Computed values

| Compound | Symmetry | Case | Method | Result | measured |
|---|---|---|---|---|---|
| O10 P1 Ta1 V2 | P4, tetragonal | - | DFT-PBEsol | density ρ 4.747 g cm⁻³; mean nearest-neighbour distance 1.687 Å; lattice parameter a 6.299 Å; unit-cell parameter c 4.177 Å; mean bond length between the P site and its 6 nearest neighbours 1.844 Å | - |
| C8 Pb7 Si1 | P3m1, trigonal | - | rev-vdW-DF2 | density ρ 9.339 g cm⁻³; mean nearest-neighbour distance 2.140 Å; lattice parameter a 3.282 Å; unit-cell parameter c 30.02 Å; mean first-shell distance at the Pb site 2.255 Å | - |
| ordered PbS₀.₂₅Se₀.₇₅ | Pmm2, orthorhombic | - | rev-vdW-DF2 | density ρ 7.947 g cm⁻³; mean nearest-neighbour distance 3.022 Å; lattice parameter a 4.324 Å; length of lattice vector b 12.26 Å; unit-cell parameter c 4.327 Å; mean bond length between the Pb site and its 3 nearest neighbours 3.033 Å | - |
| cubic WO₃ | - | - | DFT-PBEsol | density ρ 6.973 g cm⁻³; mean nearest-neighbour distance 1.904 Å; lattice parameter a 3.808 Å; minimum nearest-neighbour distance for W 1.904 Å | a = 3.772 Å (powder); WO3 (P21/c): density 7.16 g/cm³ (specific gravity) |
| Hf3Nb | Pmm2 | - | DFT-PBEsol | density ρ 12.74 g cm⁻³; mean nearest-neighbour distance 2.964 Å; lattice parameter a 3.505 Å; length of lattice vector b 4.671 Å; unit-cell parameter c 5.002 Å; mean bond length between the Nb site and its 12 nearest neighbours 3.093 Å | - |
| WMoP2I2 | P-6m2 | - | rev-vdW-DF2 | density ρ 7.979 g cm⁻³; mean nearest-neighbour distance 2.627 Å; lattice parameter a 3.399 Å; unit-cell parameter c 12.39 Å; mean bond length between the P site and its 3 nearest neighbours 2.450 Å | - |
| L12 Pt₃Al | - | uniaxially strained by +1.5% along [110] | DFT-PBEsol | density ρ 17.44 g cm⁻³; mean nearest-neighbour distance 2.730 Å; shortest Al–neighbor distance in the first coordination shell 2.730 Å; longest center-to-vertex distance in the Al coordination polyhedron 2.777 Å; mean transverse strain ε_trans -0.451 % | unstrained Pt3Al (phase not stated): density 17.453 g/cm³ (X-ray) |
| Zr3Te4 | R-3m | - | rev-vdW-DF2 | density ρ 6.613 g cm⁻³; mean nearest-neighbour distance 2.867 Å; lattice parameter a 3.803 Å; unit-cell parameter c 47.16 Å; mean bond length between the Zr site and its 6 nearest neighbours 2.976 Å | - |
| O6 Pb2 Ti1 Zr1 | P4mm, tetragonal | - | DFT-PBEsol | density ρ 7.968 g cm⁻³; mean nearest-neighbour distance 2.038 Å; lattice parameter a 5.634 Å; unit-cell parameter c 4.264 Å; mean bond length between the Pb site and its 12 nearest neighbours 2.918 Å | - |
| cubic perovskite NaSbO₃ | - | - | DFT (LDA) | density ρ 5.472 g cm⁻³; lattice parameter a 3.882 Å; mean bond length between the Sb site and its 6 nearest neighbours 1.941 Å | NaSbO3 (brizziite, R-3): density 4.82 g/cm³ (specific gravity) |
| ordered WS₁.₅Te₀.₅ | P3m1, trigonal | - | rev-vdW-DF2 | density ρ 8.352 g cm⁻³; mean nearest-neighbour distance 2.476 Å; lattice parameter a 3.256 Å; unit-cell parameter c 25.61 Å; mean bond length between the W site and its 6 nearest neighbours 2.501 Å | - |
| Ag2 Al1 Li1 | Pm3̄m, cubic | - | DFT-r2SCAN | density ρ 6.700 g cm⁻³; mean nearest-neighbour distance 2.709 Å; lattice parameter a 6.279 Å | - |